First-principles data

formula & symmetry & experiment & functional & mean atomic volume [Å3/atom] \\
\hline
monoclinic NaLaTi$_{3}$Bi$_{5}$ & No. 12 & - & r²SCAN+rVV10 & 26.3 \\
tetragonal Sr$_{2}$GeSiP$_{4}$ & No. 82 & - & HSEsol & 22.9 \\
Ta2Ni10BiSe3 & Amm2 & - & r²SCAN+rVV10 & 15.1 \\
BiFeO4 & I41md & - & r²SCAN+U & 12.1 \\
orthorhombic Ta$_{3}$NbAs$_{4}$ & No. 25 & - & DFT-r2SCAN & 17.4 \\
Ag2Al2TeS3 & C2 & - & HSEsol & 22.7 \\
monoclinic MgSnO$_{2}$(OH)$_{2}$ & No. 12 & - & DFT-r2SCAN & 10.0 \\
BiMo2O6 & C2/c & - & DFT-r2SCAN & 12.7 \\
monoclinic cupric iodate & No. 4 & - & r²SCAN+U & 14.7 \\
LuPt7 & Fm-3m & - & DFT-r2SCAN & 16.0 \\
rhombohedral ScIn$_{3}$Se$_{6}$ & No. 146 & - & r²SCAN+rVV10 & 25.2 \\
tetragonal dibarium titanate & No. 139 & Ba2TiO4 (P21/c): volume = 17.61 Å³/atom (diffraction) & DFT-r2SCAN & 15.3 \\
rhombohedral Cu$_{4}$Al$_{20}$TeS$_{31}$ & No. 160 & - & r²SCAN+rVV10 & 17.7 \\
cubic MnNi$_{3}$N & No. 221 & - & DFT-r2SCAN & 10.6 \\
trigonal Lu$_{4}$Co$_{7}$Ga & No. 164 & - & DFT-r2SCAN & 15.2 \\
Ga20Sn5O39Te & Cm & - & r²SCANh & 11.6 \\
tetragonal Mn$_{6}$GeSi & No. 123 & - & DFT-r2SCAN & 12.4 \\
monoclinic Ag$_{3}$TaTe$_{4}$ & No. 6 & - & DFT-r2SCAN & 29.1 \\
tetragonal NdEuON & No. 123 & - & DFT-r2SCAN & 16.5 \\
NbWO5 & P2/m & - & r²SCAN+U & 13.6 \\
CsYS2 & R-3m & - & r²SCAN+rVV10 & 28.7 \\
LaSn & Cmcm & - & DFT-r2SCAN & 32.2 \\
trigonal In$_{5}$Os(BO$_{3}$)$_{6}$ & No. 150 & - & DFT-r2SCAN & 10.3 \\
CsBiO2 & C2/c & - & DFT-HSE06 & 25.3 \\